DFT results

trigonal Ir₂Cu₃Al₃ (P3m1, no. 156), neutral point defect v_Al (6-fold site), periodic cell with 32 atoms / DFT-HSE06 / density of states within about 0.4 eV of the Fermi level 0.270 states/eV per atom
orthorhombic CaFe₂C₂ (Fddd, no. 70) / PET-OMat-S (machine-learned potential) / bulk modulus 183 GPa
monoclinic ordered In₀.₄Al₀.₆P₀.₄As₀.₆(100) surface (C2, no. 5), d_slab = 9.1 Å / HISS / ionization potential 5.2 eV
cubic MnIr₃ (Pm3̄m, no. 221) / DFT (LDA) / density of states within about 0.2 eV of the Fermi level 0.974 states/eV per atom / mean Fermi velocity 4.272 10⁵ m/s / spin polarisation near the Fermi level 37.35 % / largest spin moment on one atom 2.148 μB
Fe₄CoAl, slab model of the (110) surface, ca. 8 Å thick, outermost aluminum exchanged for gallium / DFT-HSE06 / density of states within about 0.2 eV of the Fermi level 0.326 states/eV per atom / spin polarisation near the Fermi level -28.08 % / largest spin moment on one atom 3.185 μB
monoclinic Ga₂B₃N₅ (Cm, no. 8), point defect Al_Ga (site 1 of 2), substituted fraction x = 1/6 / DFT-r2SCAN / lattice constant a 9.177 Å / lattice constant b 2.776 Å / lattice constant c 6.938 Å / mean distance from the doped site to its 4 nearest neighbours 1.842 Å / change in volume per atom -0.636 %
CaRuPtSi2 (I-4m2), neutral Ru-on-Pt antisite, 25-atom cell / DFT-r2SCAN / mean outward shift of the defect site's first shell of neighbours -0.074 Å / largest shift of a host atom 0.076 Å
3R-silver gallium oxide, point defect Se_Ag, substituted fraction x = 1/7 / DFT-r2SCAN / net spin moment of the cell 0.996 μB / largest spin moment on one atom 0.195 μB
monoclinic HgGeSe(100) surface (P2₁/m, no. 11), d_slab = 15.7 Å / DFT-r2SCAN (remark: doubtful: this method may have relaxed the cell to another structure than the given one) / ionization potential 4.4 eV
monoclinic Pd₇Cu₅(100) surface (C2/m, no. 12), d_slab = 7.2 Å / DFT-HSE06 (remark: doubtful: it includes the strain energy of another functional's geometry) / surface energy 1.5 J/m2
hexagonal LuTeH(112̄0) surface (P6̄m2, no. 187), d_slab = 9.6 Å / SCAN+rVV10 / ionization potential 5.0 eV
tetragonal Ta₄Rh₅In(101) surface (P4/mmm, no. 123), d_slab = 8.5 Å / DFT-r2SCAN / work function 4.1 eV
tetragonal AlAsS₄ (I4̄, no. 82) / DFT-r2SCAN / volume 24 Å³/atom
triclinic MgBi₂F₁₂ (P1̄, no. 2) / PET-MAD-S 1.6+D3(BJ) (machine-learned potential) / formation energy -2.4 eV/atom
SrCaAuO2Cl (P2/m) / DFT-r2SCAN / formation energy -2.3 eV/atom
orthorhombic Zn₂HfO₄ (Pbam, no. 55) / DFT-r2SCAN / volume 12 Å³/atom
ZrSiO4 (I41/amd), Rh substituting for Si, 1 in 6 / DFT-HSE06 (remark: doubtful) / calculated widest gap near the Fermi level 2.526 eV [lab value: undoped ZrSiO4 (body-centred tetragonal, I41/amd): band gap 6.5 eV (approximate experimental value)]
monoclinic Co₉AgCu₂ (C2/m, no. 12), point defect Pt_Cu, substituted fraction x = 1/8 / DFT-PBEsol / substitution energy -0.7 eV
monoclinic Ta₂VO₆ (C2/m, no. 12) / DFT-HSE06 / volume 13 Å³/atom [lab value: Ta2VO6 (P42/mnm): volume 11.05 Å³/atom (diffraction)]
CrMn2Pt (P4/mmm), Cu substituting for Mn, 25% Cu / DFT-PBEsol (remark: doubtful) / density of states within about 0.4 eV of the Fermi level 0.716 states/eV per atom / spin polarisation near the Fermi level -46.65 % / net spin moment of the cell 2.993 μB / largest spin moment on one atom 2.853 μB
Pb5SSe3Te (Cm) / DFT-HSE06 / calculated smallest direct gap 0.906 eV
tetragonal Au₄GaSnSb₂(100) surface (I4/mmm, no. 139), d_slab = 8.4 Å / DFT-r2SCAN / surface energy 0.4 J/m2
tetragonal Sc₂AgGa₂(100) surface (P4/mbm, no. 127), d_slab = 10.1 Å / DFT-r2SCAN / surface energy 1.6 J/m2
tetragonal Ca₂BeN₂ (I4/mmm, no. 139) / PBEsol+D3(BJ) / calculated smallest direct gap 1.067 eV
hexagonal Cu₁₀Sn₃ (P6₃/m, no. 176) / DFT-HSE06 / density of states within about 0.4 eV of the Fermi level 0.177 states/eV per atom
rhombohedral MgCu₂Zn₄(0001) surface (R3̄m, no. 166), d_slab = 12.4 Å / DFT-PBEsol / calculated band gap 0.0 eV
SrCu2Se2 (P-3m1), (11-20) surface, 4.1 Å film / DFT-HSE06 / calculated band gap 2.1 eV
orthorhombic LiH₂OCl (Pmma, no. 51), point defect F_O, substituted fraction x = 1/8 / DFT-r2SCAN (remark: doubtful: the cell's symmetry or starting geometry may have kept it from a lower structure) / substitution energy 4.7 eV
trigonal Ba₃CaRu₂O₉ (P3̄m1, no. 164) / DFT-PBEsol / density of states within about 0.4 eV of the Fermi level 0.589 states/eV per atom
rhombohedral IrNi(101̄0) surface (R3̄m, no. 166), d_slab = 5.3 Å / DFT-HSE06 / density of states within about 0.2 eV of the Fermi level 0.295 states/eV per atom / spin polarisation near the Fermi level 10.87 % / largest spin moment on one atom 1.326 μB
orthorhombic PdPtS₄ (Fdd2, no. 43) / PET-OMat-S (machine-learned potential) / formation energy -0.2 eV/atom
vacancy-ordered double perovskite cesium tellurium bromide / DFT-HSE06 / volume 39 Å³/atom [lab value: volume 35.85 Å³/atom (diffraction)]